Simulation summary

BeCdZn₂Te₄ in Cm
functional: DFT-HSE06
computed band gap: 2.3 eV

Bi2Se5 in Fdd2
functional: r2SCAN50
computed band gap: 2.9 eV

Zn₃HgSe₄ in Amm2
functional: DFT-HSE06
computed band gap: 1.5 eV

cubic perovskite barium zirconate, under uniaxial strain of +1% in the [001] direction
functional: GW (G0W0 from HSE06)
computed band gap: 5.1 eV
experimental value: unstrained BaZrO3 (perovskite, Pm-3m): band gap 5.0 eV (powder, optical spectroscopy)

LiAlTe2 in P-3m1
functional: AM05
computed band gap: 0.6 eV

Hf₂ZrN in Cmmm
functional: rMS-RPBEl
computed band gap: 0.0 eV

zinc sulfide (ZnS) in P3m1, -1.5% equibiaxial strain in (10-10), other strain components zero
functional: v2-sregTM
computed band gap: 2.5 eV
experimental value: unstrained ZnS (zinc blende, F-43m): band gap 3.7 eV

Sc₂InBN₄ in Pm
functional: DFT-HSE06
computed band gap: 2.0 eV

CuCN2 in Cmcm, on the lattice of NiCN2
functional: r2SCAN-L
remark: doubtful: a missing or small moment may come from starting with too little spin, or none
computed band gap: 0.0 eV

Y₅Zn in P4/mmm
functional: DFT-HSE06
computed band gap: 0.0 eV

LiYC in F-43m
functional: DFT-HSE06
computed band gap: 1.5 eV

ZrTiPd in P4/nmm, (001) in-plane biaxial strain of +0.8%
functional: DFT-HSE06
computed band gap: 0.0 eV

TaNbMn in Imma
functional: rev-vdW-DF2+SOC
computed band gap: 0.0 eV

AgZn2GaSe4 in I-42m, +1.2% uniaxial strain along [110]
functional: optB86b-vdW+U
computed band gap: 0.8 eV

RbKS in Pnma
functional: r2SCAN+D3(BJ)-ATM
computed band gap: 3.0 eV

ScAg2Zn3 in P6/mmm
functional: DFT-HSE06
computed band gap: 0.0 eV

Cs₃RbS₂ in P-4m2
functional: DFT (LDA)
computed band gap: 1.6 eV

NaCuSe in Cmcm, at 4 GPa
functional: DFT-HSE06
computed band gap: 2.4 eV

CsInBr₃ in Fm-3m
functional: DFT-HSE06
computed band gap: 0.9 eV

Pt2CdCu in P4mm
functional: DFT-HSE06
computed band gap: 0.0 eV

Pd₃PtAg₂S₆ in P-3m1, at p = 4 GPa
functional: B1WC
computed band gap: 1.0 eV

nickel oxide (NiO) in R-3m, -2.25% uniaxial deformation along [11-20], cell otherwise fixed
functional: DD-PBE0
computed band gap: 1.6 eV
experimental value: unstrained NiO (R-3m): band gap 4.0 eV (powder, O K-edge x-ray emission and absorption)

YGaCO in R-3m
functional: TPSS
computed band gap: 0.8 eV

YVO4 in I41/amd, +0.5% uniaxial strain along [001]
functional: DFT-HSE06
computed band gap: 4.4 eV
experimental value: unstrained YVO4 (zircon, I41/amd): band gap 3.8 eV (single crystal, optical absorption and reflectance)